First-principles data

Crystal	Symmetry	Theory	Average volume per atom [Å³/atom]	experiment
barium titanium germanate	Cmm2, #35	PBE0	15.9	volume 15.61 Å³/atom (diffraction)
cobalt(II,III) oxide	Fd-3m, #227	r2SCAN+D4	9.2	volume 9.37 Å³/atom (diffraction)